DFT results

Q: What does GW (G0W0@PBE) give for 2H-SiC (space group P63mc) (started as wurtzite)?
A: The calculated energy gap is 3.17 eV.
As measured, it has a band gap of 3.2 eV (2H).

Q: What does LAK give for WVO5 (space group Pmn21) (-1.2% isotropic strain within the (001) plane) (remark: doubtful: so small a gap may close between the k-points)?
A: The calculated energy gap is 0.03 eV.

Q: What does r2SCAN give for AlBAs2 (space group P-6m2)?
A: The calculated energy gap is 0.00 eV.

Task: estimate the mBJ result for SnHfO4 (space group Cm).
Answer: calculated energy gap 4.30 eV

Q: What does PBE give for AlB4N5 (space group R3m) (+1% isotropic strain within the (10-10) plane)?
A: The calculated energy gap is 2.59 eV.

Q: What does GW (G0W0@PBE) give for Mo2S3Se (space group P3m1) (-1% uniaxial strain along [0001]) (remark: doubtful)?
A: The calculated energy gap is 0.98 eV.
Experiment gives Mo2S3Se (alloy, P63/mmc) an optical gap of 1.79 eV (1 layer, photoluminescence).

Q: What does WC give for Ti2EuSrO6 (space group Fm-3m)?
A: The calculated energy gap is 0.00 eV.

Q: What does HSE06@PBE give for defect chalcopyrite Al2CdS4 (space group I-4)?
A: The calculated energy gap is 4.01 eV.
Measurements on Al2CdS4 (I-4) find an optical gap of 3.94 eV (assuming a direct transition, at 85 K, from optical transmittance and reflectance, on a single crystal).